Calculated properties

NbF5 [P4/n], at 3 GPa / rev-vdW-DF2 / volume: 12.4 Å³ per atom [experiment: NbF5 (C2/m) at ambient pressure: volume = 14.72 Å³/atom (diffraction)]